Calculated properties

r2SCAN+D3(BJ) predicts that K<sub>2</sub>SiP<sub>2</sub> (Ibam) has a volume of 26.4 Å³ per atom. r²SCAN predicts that the rubidium rhodium selenide RbRhSe<sub>2</sub> (R-3m) has a volume of 24.1 Å³ per atom. HSE gives the zinc aluminum selenide ZnAl<sub>2</sub>Se<sub>4</sub> (I-42m) (+2% biaxial strain parallel to (110)) a volume of 25.0 Å³ per atom. In experiments on unstrained ZnAl2Se4 (I-4), the volume is 23.58 Å³/atom (diffraction). GGA-PBEsol predicts that Ta6GeSi2 (P-62m) has a volume of 16.2 Å³ per atom. PET-OMAD-S (machine-learned potential) predicts that Au<sub>3</sub>Li intermetallic (P4/mmm) has a volume of 15.8 Å³ per atom. Experiment gives Au3Li (Pm-3m) a volume of 15.68 Å³/atom (diffraction). r²SCAN gives La<sub>3</sub>Bi<sub>6</sub>SbAs<sub>2</sub> (C2/m) (-1% biaxial strain parallel to (010)) a volume of 28.8 Å³ per atom. GGA-PBEsol predicts that Nb<sub>3</sub>CN<sub>2</sub> (Cm) has a volume of 10.8 Å³ per atom. CAM-B3LYP gives 2H-Si (-1.5% biaxial strain parallel to (0001)) a volume of 19.6 Å³ per atom. As measured, unstrained Si (Fd-3m) has a volume of 20.02 Å³/atom (diffraction).